DFT results

Calculations on Ga₅IrSi₃O₁₅ (P2₁/m, #11) with HSEsol yield an atomic volume of 11.2 Å³ per atom.
With r2SCAN+rVV10, we obtain for KMo₃₅Sb₁₄P₂₈ (P6̄, #174) an atomic volume of 18.5 Å³ per atom.
Experiment gives CuO (C2/c) a volume of 10.13 Å³/atom (diffraction). With r2SCAN+U+rVV10, we obtain for CuO (P-1) an atomic volume of 9.8 Å³ per atom.
Calculations on Li₂Pt₂In (R3̄m, #166) with r2SCAN+rVV10 yield an atomic volume of 15.3 Å³ per atom.
Calculations on Ca₈Au₃Si₁₂ (P2, #3) with DFT (r2SCAN) yield an atomic volume of 21.6 Å³ per atom.
With r2SCAN+D4, we obtain for Ti₂N₃H₂ (R3̄m, #166) an atomic volume of 8.5 Å³ per atom.
With r2SCAN+rVV10, we obtain for ilmenite-type NiMnO3 (R-3) an atomic volume of 9.2 Å³ per atom.
In the lab, InO(OH) (Pmn21) shows a volume of 9.80 Å³/atom (diffraction). With HSE06+D3, we obtain for InO(OH) (Pmn2₁, #31) an atomic volume of 9.8 Å³ per atom.
With r2SCAN+rVV10, we obtain for CaBe₄SnO₇ (P6₃mc, #186) an atomic volume of 8.9 Å³ per atom.
With hybrid DFT (HSE06), we obtain for MgCdAlSi₂N₅ (P1, #1) an atomic volume of 11.0 Å³ per atom.
Calculations on Cu₄As₇TeO₂₄ (Pmm2, #25) with DFT (r2SCAN) yield an atomic volume of 9.8 Å³ per atom.
Calculations on LiCuCdSiS₄ (I4̄, #82) with HSEsol yield an atomic volume of 19.4 Å³ per atom.
With DFT (r2SCAN), we obtain for BaB4O7 (Pmn21) an atomic volume of 8.9 Å³ per atom.
With DFT (r2SCAN), we obtain for RbTa₃Mo₆Si₁₈N₃₆ (P6̄, #174) an atomic volume of 13.0 Å³ per atom.
Calculations on Na₂Mo₃Se₄ (P1̄, #2) with r2SCANh yield an atomic volume of 20.8 Å³ per atom.
With DFT (r2SCAN), we obtain for Ti₃Ir₂Au₂ (I4/mmm, #139) an atomic volume of 15.9 Å³ per atom.
Calculations on LiPr₂BN₂Te₂ (C2, #5) with r2SCAN+rVV10 yield an atomic volume of 22.1 Å³ per atom.
With hybrid DFT (HSE06), we obtain for CaCu₁₂Be₅Ge₆Se₂₄ (C2, #5) an atomic volume of 21.1 Å³ per atom.
Calculations on Ba₄Zn₆As₆O (P4̄m2, #115) with r2SCAN+rVV10 yield an atomic volume of 22.9 Å³ per atom.
With DFT (r2SCAN), we obtain for CaY₂V₂Si₃O₁₂ (I4₁/acd, #142) an atomic volume of 11.2 Å³ per atom.
With DFT (r2SCAN), we obtain for Ti₂PdAl₈ (P4/mmm, #123) an atomic volume of 16.0 Å³ per atom.
With r2SCANh, we obtain for K₂Ni₂Si₂O₇ (P3̄1m, #162) an atomic volume of 11.1 Å³ per atom.
With DFT-PBEsol, we obtain for Co₁₆CP₁₅ (Cm, #8) an atomic volume of 10.9 Å³ per atom.
Calculations on CaTmAu₂ (Fm3̄m, #225) with MS2 yield an atomic volume of 21.9 Å³ per atom.
Measurements on Li2Ga (Cmcm) find a volume of 15.83 Å³/atom (diffraction). With DFT (r2SCAN), we obtain for Li₂Ga (P6/mmm, #191) an atomic volume of 15.0 Å³ per atom.
Calculations on In₂SnTe (I4̄2d, #122) with r2SCANh yield an atomic volume of 36.2 Å³ per atom.
Calculations on Zn₃Te₄ (C2/c, #15) with r2SCAN+rVV10 yield an atomic volume of 29.5 Å³ per atom.
Experimentally, Tl2S (P-3m1) has a volume of 28.71 Å³/atom (diffraction). Calculations on Tl₂S (P3̄m1, #164) with r2SCAN+rVV10 yield an atomic volume of 30.0 Å³ per atom.
With DFT (r2SCAN), we obtain for Ni₂SbTe (P3̄m1, #164) an atomic volume of 19.0 Å³ per atom.
Calculations on CoNi₃Al₄ (Im3̄m, #229) with DFT (r2SCAN) yield an atomic volume of 11.7 Å³ per atom.
With DFT-PBEsol, we obtain for ThZrBi (I4/mmm, #139) an atomic volume of 27.3 Å³ per atom.
Calculations on HfZr₂O₆ (P2₁/c, #14) with hybrid DFT (HSE06) yield an atomic volume of 11.7 Å³ per atom.